Task: estimate the DFT (PBEsol) result for AuAg9In2 [Cmmm] (+0.8% uniaxial strain along [100]).
Answer: volume 17.4 Å³/atom

Task: estimate the PBEsol+D4 result for rocksalt CaO (+1% biaxial strain in the (001) plane).
Answer: volume 13.6 Å³/atom
Experiment gives unstrained CaO (Fm-3m) a volume of 13.92 Å³/atom (300 K, diffraction).

Task: estimate the DFT (PBE) result for Cu2ZnSnSe4 [I-42m].
Answer: volume 24.0 Å³/atom
Experiment gives it a volume of 22.93 Å³/atom (diffraction).

Task: estimate the MACE-MPA-0 (machine-learned potential) result for LaFe2AsN [Cmcm, #63].
Answer: volume 14.5 Å³/atom

Q: What does DFT (PBE) give for SrFe9Si5 [P63/mmc]?
A: The volume is 13.9 Å³/atom.

Q: What does PET-OMAD-S (machine-learned potential) give for WMoN2 [Pmm2]?
A: The volume is 10.0 Å³/atom.

Q: What does DFT (r2SCAN) give for Pb3ZrSn2O9 [Pmm2, #25] (-0.5% biaxial strain in the (001) plane)?
A: The volume is 14.0 Å³/atom.

Q: What does PBE+D4 give for CsGaS2-mC16 [C2/c, #15] (-1% uniaxial strain along [010])?
A: The volume is 31.2 Å³/atom.
Experiment gives unstrained CsGaS2 (C2/c) a volume of 30.83 Å³/atom (diffraction).

Q: What does DFT (PBEsol) give for LiVF4 [I41/a] (no spin)?
A: The volume is 9.5 Å³/atom.

Task: estimate the DFT (PBEsol) result for Li2FeS3 [C2/m].
Answer: volume 14.8 Å³/atom

Q: What does MACE-MPA-0 (machine-learned potential) give for MgZn2Se3 [P3m1]?
A: The volume is 24.9 Å³/atom.

Q: What does Stillinger-Weber (force field) give for Zn5S2Se2Te [R3m] (+0.8% biaxial strain in the (10-10) plane)?
A: The volume is 23.2 Å³/atom.

Task: estimate the SevenNet-0 (machine-learned potential) result for LiHF2 [R-3m, #166].
Answer: volume 8.9 Å³/atom

Q: What does DFT (PBE) give for BaSrTi2O6 [Fm-3m, #225] (+1.5% biaxial strain in the (001) plane)?
A: The volume is 12.9 Å³/atom.

Task: estimate the PET-OMat-S (machine-learned potential) result for Fe3TlTe3 [P63/m, #176] (-1% uniaxial strain along [0001]).
Answer: volume 24.0 Å³/atom
Measurements on unstrained Fe3TlTe3 (P63/m) find a volume of 22.84 Å³/atom (diffraction).

Task: estimate the DFT (r2SCAN) result for CuPt [P-6m2, #187].
Answer: volume 13.8 Å³/atom

Task: estimate the DFT (PBEsol) result for gamma-TiCu [P4/nmm, #129].
Answer: volume 13.9 Å³/atom
When it is measured, the volume is 14.22 Å³/atom (diffraction).

Task: estimate the PET-OMat-S (machine-learned potential) result for PdNi3Ge2Si2 [Pm, #6] (-2% uniaxial strain along [100]).
Answer: volume 13.6 Å³/atom

Q: What does PET-OMAD-S (machine-learned potential) give for Li7Sn2 [Cmmm, #65]?
A: The volume is 17.2 Å³/atom.
Experiment gives Li7Sn2 (Cmmm) a volume of 17.84 Å³/atom (diffraction).

Task: estimate the SevenNet-0 (machine-learned potential) result for Hf2ZrSiO8 [Pmm2, #25].
Answer: volume 10.8 Å³/atom

Q: What does DFT (PBEsol) give for Pb2FeNbO6 [P4/mmm, #123] (+0.75% biaxial strain in the (100) plane)?
A: The volume is 12.5 Å³/atom.

Task: estimate the PET-MAD-S 1.6 (machine-learned potential) result for HfTi3O8 [C2/m, #12] (-3% uniaxial strain along [010]).
Answer: volume 10.8 Å³/atom

Q: What does PBE+D3 give for 1T-SnSe2?
A: The volume is 26.5 Å³/atom.
Measurements on SnSe2 (P-3m1) find a volume of 25.73 Å³/atom (diffraction).

Task: estimate the DFT (PBEsol) result for MgCdTe2 [P4/mmm, #123] (-1.5% uniaxial strain along [001]).
Answer: volume 26.6 Å³/atom

Task: estimate the MACE-MPA-0 (machine-learned potential) result for Ge2Si3C3Sn2 [P3m1].
Answer: volume 17.1 Å³/atom

Task: estimate the MACE-MPA-0 (machine-learned potential) result for fergusonite YNbO4.
Answer: volume 12.9 Å³/atom
In experiments on YNbO4 (C2/c), the volume is 12.22 Å³/atom (diffraction).

Q: What does DFT (PBE) give for BaSb2 [P21/m] (-3% uniaxial strain along [010])?
A: The volume is 36.1 Å³/atom.

Q: What does DFT (PBEsol) give for Na2CdPb [F-43m, #216]?
A: The volume is 24.6 Å³/atom.
Experiment gives it a volume of 25.22 Å³/atom (diffraction).

Q: What does GFN1-xTB (tight binding) give for SiGe [P3m1]?
A: The volume is 23.1 Å³/atom.

Task: estimate the PET-OMAD-S+D3(BJ) (machine-learned potential) result for YSc2InN4 [I-4m2, #119] (+0.75% biaxial strain in the (001) plane).
Answer: volume 12.2 Å³/atom

Q: What does GFN1-xTB (tight binding) give for Mo3TaS8 [P-6m2] (remark: doubtful: it relaxed to a cell whose proportions differ from the given one's by over 8%)?
A: The volume is 17.6 Å³/atom.

Q: What does DFT (PBEsol) give for YSc6InN8 [C2/m, #12] (at 6 GPa)?
A: The volume is 11.5 Å³/atom.